Calculated properties

compound, symmetry, method, result, observed
RbCoO2, I-42d, r2SCAN+U, maximum atomic magnetic moment μ_max 2.72 Bohr magnetons; magnetisation μ_0M 0.00 T; E(lowest non-FM order) − E(FM) -261 meV per magnetic atom, -
HfTiMn2Al2, Imm2, r2SCAN, maximum atomic magnetic moment μ_max 3.11 Bohr magnetons; magnetisation μ_0M 0.00 T; Fermi-level spin polarization magnitude 0.0 %, -
LaMn2Al2, I4/mmm, r2SCAN, maximum atomic magnetic moment μ_max 3.72 Bohr magnetons; magnetisation μ_0M 0.00 T; Fermi-level spin polarization magnitude 0.0 %; E(lowest non-FM order) − E(FM) -221 meV per magnetic atom, -
B31 MnP, -, r2SCAN, maximum atomic magnetic moment μ_max 2.25 Bohr magnetons; magnetisation μ_0M 0.00 T; Fermi-level spin polarization magnitude 0.0 %; E(lowest non-FM order) − E(FM) -26 meV per magnetic atom, "ordered moment 1.3 μB (for Mn), saturation moment per atom 0.65 μB (MnP type, saturation magnetisation)"
Sr2FeAlO6, P4/mmm, r2SCAN, maximum atomic magnetic moment μ_max 2.51 Bohr magnetons; magnetisation μ_0M 0.00 T; Fermi-level spin polarization magnitude 0.0 %; E(lowest non-FM order) − E(FM) -8 meV per magnetic atom, -
SrCu2ZnO4, I4mm, HSE06, maximum atomic magnetic moment μ_max 0.67 Bohr magnetons; magnetisation μ_0M 0.00 T, -
CrWF6, C2/m, r2SCAN+U, maximum atomic magnetic moment μ_max 2.36 Bohr magnetons; magnetisation μ_0M 0.00 T; E(lowest non-FM order) − E(FM) -28 meV per magnetic atom, -
Na2FeAlO4, Pc, PBE, maximum atomic magnetic moment μ_max 3.56 Bohr magnetons; magnetisation μ_0M 0.00 T; E(lowest non-FM order) − E(FM) -9 meV per magnetic atom, -
Cs2NiO3, P-1, r2SCAN+U, maximum atomic magnetic moment μ_max 1.13 Bohr magnetons; magnetisation μ_0M 0.00 T; E(lowest non-FM order) − E(FM) -1 meV per magnetic atom, -
MnCoSi, P-62m, r2SCAN, maximum atomic magnetic moment μ_max 3.33 Bohr magnetons; magnetisation μ_0M 1.37 T; Fermi-level spin polarization magnitude 72 %; E(lowest non-FM order) − E(FM) 94 meV per magnetic atom, "MnCoSi (TiNiSi type, Pnma): ordered moment 2.6 μB (for Mn)"
LiBeRuO4, Pnma, r2SCAN, maximum atomic magnetic moment μ_max 1.38 Bohr magnetons; magnetisation μ_0M 0.00 T; E(lowest non-FM order) − E(FM) -106.1 meV per magnetic atom, -
orthorhombic perovskite CaCoO3, Pnma, r2SCAN+U, maximum atomic magnetic moment μ_max 2.27 Bohr magnetons; magnetisation μ_0M 0.00 T; Fermi-level spin polarization magnitude 0.0 %; E(lowest non-FM order) − E(FM) -19 meV per magnetic atom, -